First-principles data

Compound & Symmetry & System & Functional & Result & measured \\
\hline
IrCoCdSi & P4mm & (110) surface, 4.0 Å film & LDA & surface energy 2.24 J/m2 & - \\
cubic intermetallic Co3NiAl4 & Im-3m & - & PBE & lattice constant a 5.731 Å & - \\
α-quartz SiO2 & P3121 & (0001) surface, 5.5 Å film & PBEsol & mean distance to the nearest neighbour 1.576 Å; distance between the film's outermost nuclei 4.482 Å; shortest distance between two atoms 1.521 Å & - \\
tetragonal intermetallic InBi(001) slab & P4/nmm & 14.6 Å thick layer & PBEsol & work function 4.37 eV & - \\
rhombohedral potassium mercury phosphide K4HgP2(11-20) slab & R-3m & 5.6 Å thick layer & PBEsol & theoretical smallest direct gap 0.639 eV & - \\
InScZnO4 & R3m & neutral Zn vacancy, 49-atom cell & rev-vdW-DF2 & theoretical widest gap near the Fermi level 1.994 eV; theoretical gap between filled and empty levels 0.000 eV & - \\
orthorhombic intermetallic PtCu2(110) slab & Immm & 10.9 Å thick layer & PBE & surface energy 1.32 J/m2 & - \\
hexagonal diamond Si & P63/mmc & - & PET-MAD-S 1.6 (machine-learned potential) & volume 20.2 Å³/atom & Si (Fd-3m): volume = 20.02 Å³/atom (diffraction) \\